Calculated properties

| compound | symmetry | system | method | result | experiment |
|---|---|---|---|---|---|
| Bi2S3 | Pccn | +2.4% biaxial strain in the (001) plane | r2SCAN | cell volume per atom 30.7 A^3/atom | unstrained Bi2S3 (Pnma): volume = 25.36 Å³/atom (diffraction) |
| trigonal TiSc2N3 | P-3m1 | - | PBEsol | calculated bandgap energy 0.00 eV | - |
| cubic CaSi2 | P4_332 | at the lattice parameters of SrSi2 | PET-OMAD-S (machine-learned potential) | min. optical phonon freq. at Γ (imag. as negative) 38.93 cm-1 | - |
| trigonal ZnHg5S2Te4 | P3m1 | -1% [1-100] uniaxial strain | SOGGA | strain energy per atom 0.323 meV per atom; σ (uniaxial, tension positive) -0.371 GPa | - |